Simulation summary

Calculations on Nb3Ru2Mo2 [#166] with PET-OMAD-S (machine-learned potential) yield a formation energy of -0.01 eV/atom.
With DFT-r2SCAN, we obtain for Mn2PdNi6 [C2/m] a formation energy of -0.14 eV/atom.
Calculations on Ca3HfGeO7 [I4mm] with DFT-PBEsol yield a formation energy of -2.85 eV/atom.
Calculations on Zr2WMo [#99] with WC yield a formation energy of 0.02 eV/atom.
Calculations on ScSe4 [P4/mcc] with OFR2 yield a formation energy of -0.83 eV/atom.
Calculations on D022 TiAl3 with PET-OMat-S (machine-learned potential) yield a formation energy of -0.39 eV/atom. Experimentally, it has a formation enthalpy of -147.7 kJ/mol (298 K, direct reaction calorimetry).
With DFT-PBEsol, we obtain for SrCaAgN [#63] a formation energy of -0.59 eV/atom.
With DFT-r2SCAN, we obtain for TiFePtZn [#216] (remark: doubtful: it includes the strain energy of another functional's geometry) a formation energy of -0.42 eV/atom.
Calculations on Ba4PbO5 [I4] with WC (remark: doubtful: it includes the strain energy of another functional's geometry) yield a formation energy of -2.45 eV/atom.
With OFR2, we obtain for GaNbO4 [C2/m] (remark: doubtful: it includes the strain energy of another functional's geometry) a formation energy of -2.44 eV/atom.
With PET-OMat-S (machine-learned potential), we obtain for AuAgSn4 [#227] a formation energy of -0.05 eV/atom.
Calculations on Cu2ZnSiS2Se2 [#1] with DFT-PBEsol yield a formation energy of -0.49 eV/atom.
With DFT (LDA), we obtain for Zn2AgS4 [#227] (remark: doubtful: it includes the strain energy of another functional's geometry) a formation energy of -0.21 eV/atom.
With PET-OMat-S (machine-learned potential), we obtain for Ti3Re4Si [Pmmm] a formation energy of -0.37 eV/atom.
With rVV10, we obtain for CH4As2Te [P21/c] a formation energy of 0.50 eV/atom.
Calculations on Sn5Ge10C [P3m1] with vdW-DF-C09 (remark: doubtful: it includes the strain energy of another functional's geometry) yield a formation energy of 0.29 eV/atom.
With DFT-PBEsol, we obtain for V2Pd3Pt3 [#47] a formation energy of -0.39 eV/atom.
With PET-MAD-S 1.6 (machine-learned potential), we obtain for CsSbF4 [C2] a formation energy of -2.72 eV/atom.
With rVV10, we obtain for HgSnSeTe [P4/mmm] a formation energy of -0.21 eV/atom.
With r2SCAN+D3(BJ), we obtain for Sb3TeS2 [#164] a formation energy of -0.19 eV/atom.
Calculations on Li4NpO5 [#87] with SevenNet-0 (machine-learned potential) yield a formation energy of -2.46 eV/atom.
With DFT-r2SCAN, we obtain for CoGa3 [#136] a formation energy of -0.20 eV/atom. Measurements on CoGa3 (P42/mnm) find a formation enthalpy of -118 kJ/mol, or -0.305 eV per atom (give or take 0.023, by high-temperature direct synthesis calorimetry).
With DFT-HSE06, we obtain for Cu2In5GaP4S4 [#121] a formation energy of -0.49 eV/atom.
With DFT-HSE06, we obtain for ZnSn2Se3 [#71] (remark: doubtful: it includes the strain energy of another functional's geometry) a formation energy of -0.41 eV/atom.
With DFT-r2SCAN, we obtain for Pb2Hg2SnSe5 [#160] (remark: doubtful: it includes the strain energy of another functional's geometry) a formation energy of -0.38 eV/atom.
Calculations on Zr2TiGe6 [#21] with DFT-r2SCAN yield a formation energy of -0.46 eV/atom.
With DFT-r2SCAN, we obtain for Pt2NbGe2 [#139] a formation energy of -0.11 eV/atom.
With MACE-MPA-0 (machine-learned potential), we obtain for Hf2TiS2Se4 [#156] (remark: doubtful: it includes the strain energy of another functional's geometry) a formation energy of -1.33 eV/atom.
Calculations on Ca2CrO4 [#139] with WC (remark: doubtful: it includes the strain energy of another functional's geometry) yield a formation energy of -2.80 eV/atom.
Calculations on AuIn [#11] with DFT-r2SCAN (remark: doubtful: it includes the strain energy of another functional's geometry) yield a formation energy of -0.28 eV/atom. As measured, AuIn (phase not stated) has a formation enthalpy of -10.8 kcal/mol (298.15 K).
Calculations on ScZrFeGe2 [#12] with DFT-PBEsol yield a formation energy of -0.76 eV/atom.
With BEEF-vdW, we obtain for Ca3AsBrCl2 [#123] a formation energy of -2.07 eV/atom.